First-principles data

According to HSE06, zincospiroffite (Zn₂Te₃O₈) has a theoretical min. direct gap of 4.78 eV.
According to r²SCAN, ScAgIn (P-62m, no. 189) has an enthalpy of formation of -0.33 eV/atom.
According to r2SCAN+rVV10, TaCoB (Pmmn, no. 59) has a highest magnetic moment on any atom of 1.14 Bohr magnetons, a magnetization of 0.00 T, a modulus of the electron spin polarization P(EF) of 0.00 % and a ferromagnetic stabilization energy relative to the lowest competing magnetic order of -22 meV per magnetic atom.
According to r2SCAN+rVV10, Y₄GeS₃ (R-3m, no. 166) has a shear modulus G of 54 GPa and a Young's modulus of elasticity of 135 GPa.
According to r2SCAN+rVV10, MoF3 (R-3c) has a shear modulus G of 19 GPa and a Young's modulus of elasticity of 49 GPa.
At the r²SCAN level, Sr4Al6O12Se (I-43m) shows an enthalpy of formation of -3.24 eV/atom.
According to r2SCAN+U, Ti₂VO₄ (C2/m, no. 12) has a shear modulus G of 89 GPa and a Young's modulus of elasticity of 223 GPa.
According to r²SCAN, Y7Zr8NbN16 (P-1) has a shear modulus G of 154 GPa and a Young's modulus of elasticity of 374 GPa.
According to HSE06, La₄Ga₂O₉ cuspidine has a theoretical min. direct gap of 5.37 eV, a density of 5.70 g/cm³ and an energy above the lowest-energy combination of other phases of -20 meV/atom.
In experiments on ZnMoO4 (P2/c), the band gap is 3.17 eV (powder, diffuse reflectance). In experiments on ZnMoO4 (P-1), the density is 4.34 g/cm³. According to HSE06, β-zinc molybdenum oxide has a theoretical min. direct gap of 3.78 eV, a density of 5.67 g/cm³ and an energy above the lowest-energy combination of other phases of 45 meV/atom.
According to r²SCAN, the (201) surface of Mg2Si2AsP3 (C2) has a surface energy per unit area of 0.95 J/m².
According to r²SCAN, Sr₇MgAl₁₂O₂₄Se₂ (R3m, no. 160) has a volume per atom of 17.0 Å³/atom.
At the r2SCAN+U+rVV10 level, Zr₅Sn₅O₁₄ (P1, no. 1) shows a shear modulus G of 42 GPa and a Young's modulus of elasticity of 109 GPa.
At the r²SCAN level, Y₄PtO₄(PO₄)₃ (P1, no. 1) shows an enthalpy of formation of -2.84 eV/atom.
According to r2SCAN+rVV10, against HSE06's band edges, a Ni interstitial defect (Niᵢ) in Ag₂HgGeTe₂S₂ (C2, no. 5) has a donor level below the CBM of 0.22 eV and a depth of the deepest CTL from the closest band edge of 0.34 eV.
According to BEEF-vdW, on RPBE's structures, the (101) facet of SrAg (Pnma, no. 62) has a BEEF-vdW oxygen adsorption energy E_ads of -2.68 eV, an OOH adsorption energy (BEEF-vdW) of 1.16 eV and a BEEF-vdW adsorption energy difference E_ads(O) − E_ads(OOH) of -3.85 eV.
At the r²SCAN level, the (10-10) surface of Ti3Ir2In3 (P-62m) shows a surface energy per unit area of 1.60 J/m².
At the HSE06, as a correction to r2SCAN+rVV10 level, the (10-1) facet of ScTa₃O₉ (C2/c, no. 15) shows an ionisation potential at the HSE06 level of 8.59 eV and an EA (HSE06, most stable surface) of 3.18 eV.
At the the study of adsorption in HSE06+D4 (starting from r2SCAN's structures) level, the (001) surface of LiHf3N4 (I4/mmm) shows an energy change on hydrogen adsorption using the HSE06 hybrid functional with Grimme's D4 dispersion of -0.482 eV.
According to r2SCANh, LuGa11Al4P16 (I-42m) has a volume per atom of 20.8 Å³/atom.
According to r2SCANh, tristrontium tungstate (Sr₃WO₆) (P2₁/c, no. 14) has a net magnetization of 0.00 μ_B/atom.
According to r2SCAN+rVV10, the (100) facet of N₂S₃O (Cc, no. 9) (remark: perhaps lowered by a distortion) has a surface energy per unit area of 0.18 J/m².
According to r2SCAN+rVV10, galenobismutite (PbBi₂S₄) has an enthalpy of formation of -0.52 eV/atom.
At the r2SCAN+U level, CaPbTi₂O₆ (Amm2, no. 38) shows a first-step weight loss due to O₂ release of 3.6 %.
At the r²SCAN level, Zr₆Sn₂O (P4/mnc, no. 128) shows a shear modulus G of 26 GPa and a Young's modulus of elasticity of 72 GPa.
At the the study of adsorption in HSE06 (starting from r2SCAN's structures) level, the (010) facet of wurtz-stannite CZSiS shows an energy of hydrogen adsorption with the Heyd–Scuseria–Ernzerhof (HSE06) functional of 1.50 eV.
Measurements on BiO2 (C2/c) find an optical gap of 2.0 eV (at an unstated temperature). According to HSE06, bismuth tetroxide (BiO₂) (C2/c, no. 15) has a theoretical min. direct gap of 2.42 eV and a theoretical band gap in the presence of spin-orbit coupling of 2.34 eV.
At the r2SCAN+rVV10 level, cesium magnesium trichloride (CsMgCl₃) (P6₃/mmc, no. 194) shows a self-trapped hole level depth of 2.44 eV and an energy gain upon hole self-trapping of 0.78 eV.
At the HSE06 level, Sn₂Te₅ (C2/m, no. 12) shows a theoretical band-gap energy of 0.39 eV.
At the r²SCAN level, Sc₂NiSi₃ (Fmmm, no. 69) shows an enthalpy of formation of -0.77 eV/atom.
At the r2SCAN+rVV10 level, SiAsS (P-1, no. 2) shows a theoretical band-gap energy of 1.48 eV.
At the r²SCAN level, the (31-1) surface of Ti2W2C3 (C2/m) shows a surface energy per unit area of 1.99 J/m².